Simulation summary

According to r2SCAN, CaCuGe3 [P2/m, monoclinic] has a magnetization M of 0.00 Bohr magnetons per atom.
According to r²SCAN+rVV10, the LaBi3S6(10-1) surface [P21/m, monoclinic] has an E_vac − E_VBM of 4.72 eV.
According to r²SCAN+rVV10, Cs8Cu16ZrV7Se32 [P1, triclinic] has a volumetric mass density of 5.03 g/cm3, a decomposition energy ΔEd (compound minus competing phases) of 14 meV per atom, a cohesive energy of 3.97 eV atom⁻¹ and a total density of states (TDOS) at EF of 0.27 per eV per atom.
At the HSE06 level, Cs3IrF7 [P4/mbm, tetragonal] shows a calculated minimum vertical gap between the valence and conduction bands of 2.14 eV.
According to r2SCAN, alpha-quartz-type GaAsO4 [P3121, trigonal] has a mean atomic volume of 13.8 Å3/atom. As measured, it has a volume of 13.61 Å³/atom (173 K, diffraction).
At the r²SCAN, against HSE06's band edges level, a Cu_Ge center in Cu2GeS3 [Imm2, orthorhombic] shows an EA − EV of 0.05 eV and an energy separation between the deepest defect level and the nearest band edge of 0.05 eV.
At the PBEsol level, Hf4NiGe4 [C2/m, monoclinic] shows a calculated electronic band gap of 0.00 eV.
At the r2SCAN level, Ta2CrRu [Fm-3m, cubic] shows a ΔEf of -0.27 eV atom⁻¹.
According to r2SCAN, the ScZr2Si2(301) surface [P4/mbm, tetragonal] has a surface energy of 1.93 J/m².
According to r2SCAN, SrSn3 [R-3m, rhombohedral] has a K0 of 29 GPa.
According to r2SCAN, chalcopyrite MgSiP2 has a ΔEf of -0.53 eV atom⁻¹.
At the r2SCAN level, a N_i center in BaNb7O9 [P4/mmm, tetragonal] shows an interstitial nitrogen binding energy of 1.17 eV, a ΔV_rel(N_i) of 5.3 Å^3 and a change in total magnetization of the cell upon insertion of one N atom of 0.41 Bohr magnetons.